Computed values

Nb5Ga in P2/m, #10
functional: r2SCAN
cell parameter a: 4.455 angstrom
unit cell dimension b: 3.442 angstrom
c: 7.189 angstrom
density: 8.461 g/cm³
average nearest-neighbor distance ⟨d_NN⟩: 2.801 angstrom
mean nearest-neighbour (NN) distance of gallium for a coordination number of 14: 3.008 angstrom

BeCdSe2 in C2
functional: r2SCAN
max. Γ phonon freq. (computed cell): 487.5 1/cm

YTaO4 in I-4m2
functional: PBEsol
remark: without LO-TO splitting
maximum zone-center phonon frequency (no LO-TO splitting): 707 1/cm
lab value: YTaO4 (C2/c): highest zone-centre phonon = 825 cm⁻¹ (powder, Raman at room temperature)

hexagonal InFeO3, at 6 gigapascals
functional: PBEsol
remark: not the ground state
net spin moment: 0.54 Bohr magnetons per atom

ordered SrNiSi2.5Ge0.5 in Amm2, #38, at 2 gigapascals
functional: r2SCAN
density of states within about 0.2 eV of the Fermi energy: 0.289 states/eV per atom

La2CN2O2 in P-3m1, #164, cell parameters taken from Y2CN2O2
functional: DD-PBE0
calculated smallest valence-to-conduction band gap at the same k-point: 6.185 eV

Ag2CdGeS4 in I-42m, #121, uniaxial strain ε = +2% along [100]
functional: r2SCAN
lowest zone-center optical phonon frequency (negative if imaginary): 34.15 1/cm

Sc2SbSe in R-3m
functional: PET-OMat-S (machine-learned potential)
arithmetic mean of the Voigt and Reuss shear moduli: 37.28 GPa
polycrystalline Young's modulus (Hill): 95.57 GPa
elastic stiffness constant C11: 117.3 GPa
elastic stiffness constant C12: 41.01 GPa
elastic stiffness constant C13: 58.57 GPa
elastic stiffness constant C33: 106.5 GPa

Li2CdSiS3Te in Cm, #8
functional: MS1
effective mass of electrons: 0.27 m0

SrMg6In2 in P4/mmm
functional: HSE06
atomic volume: 26.1 Å³ per atom

Ti3Pt3Sn2Si in P3m1
functional: PBEsol
lowest zone-center optical phonon frequency (negative if imaginary): 66.96 1/cm

VAu5 in P4/mmm, #123
functional: WC
remark: not the ground state; doubtful
density of states within about 0.2 eV of the Fermi energy: 0.666 states/eV per atom

LaPt4Al3 in R-3m, +1.5% biaxial strain in the (11-20) plane
functional: rev-vdW-DF2
density of states within about 0.2 eV of the Fermi energy: 0.276 states/eV per atom

ordered Cs1.5Rb1.5AuBr2 in C2/m, #12
functional: PBEsol
effective mass of electrons: 0.63 m0

MgGe2O5 in Cmcm
functional: HSE06
ΔH_f: -1.94 eV/atom

KAu2PSe4 in I222, #23, at 4.5 gigapascals
functional: SevenNet-l3i5 (machine-learned potential)
remark: doubtful: it relaxed to a cell whose proportions differ from the given one's by over 8%; without LO-TO splitting
maximum zone-center phonon frequency (no LO-TO splitting): 340 1/cm